DFT results

Task: estimate the r²SCAN+rVV10 result for Zn₃CdMgTe₅ [#160].
Answer: electron effective mass 0.12 m_0

Q: What does hybrid DFT (HSE06) give for Ag₃AsO₄ [#161]?
A: The calculated minimum direct band gap is 1.609 eV.
In the lab, Ag3AsO4 (P-43n) shows a band gap of 1.6 eV (powder).